Calculated properties

DFT-r2SCAN predicts that MgGeSb2O8 (C2/m, monoclinic) (remark: doubtful) has a hole mass (harmonic mean over directions) of 1.444 m_e. mBEEF predicts that CsTlInNbTe4 (I222, orthorhombic) has a formation energy of -0.54 eV per atom. Experiment gives WO3 (Pm-3m) a = 3.772 Å (powder). Experiment gives WO3 (P21/c) a density of 7.16 g/cm³. DFT-HSE06 gives tungstia (Pm-3m, cubic) a lattice constant a of 3.782 Å, a density of 7.114 g/cm³, a mean distance to the nearest neighbour of 1.891 Å, a shortest distance from W to its first shell of neighbours of 1.891 Å and a longest distance from W to its first shell of neighbours of 1.891 Å. DFT-r2SCAN gives Zr2Ir (I4/mmm, tetragonal) a resistivity at 300 K of 34.8 μΩ cm. DFT-r2SCAN gives KAgZrF6 (P312, trigonal) a calculated band gap of 3.87 eV. PBEsol+SOC gives MnGa4 (Im-3m, cubic) a net magnetic moment of 0.00 μB per atom. Experiment gives unstrained Fe3Ga (Fm-3m) an ordered moment of 2.5 μB (for Fe). DFT-HSE06 gives D019 Fe3Ga (P63/mmc, hexagonal) (+1.6% uniaxial strain along [0001]) a density of states within about 0.2 eV of the Fermi level of 0.397 states/eV per atom, a spin polarisation near the Fermi level of -29.81 % and a largest spin moment on one atom of 3.088 μB. DFT-r2SCAN predicts that AgPd (P3m1, trigonal) has a density of 11.13 g/cm³, a mean distance to the nearest neighbour of 2.804 Å, a lattice constant a of 2.820 Å, a lattice constant c of 9.283 Å and a mean distance from the Ag site to its 12 nearest neighbours of 2.843 Å.